Simulation summary

r2SCAN predicts that TlInS2 (I4cm) has a mean atomic volume of 26 Å³/atom. As measured, TlInS2 (P63/mmc) has a volume of 23.43 Å³/atom (diffraction).
r2SCANh predicts that tetragonal Li5Sc4WIr4AuSn5 (I-4, No. 82) has a calculated band gap in the presence of spin-orbit coupling of 1.41 eV, a density ρ of 9.84 g cm⁻³ and a signed distance to the hull of all other phases (positive above) of -20 meV atom⁻¹.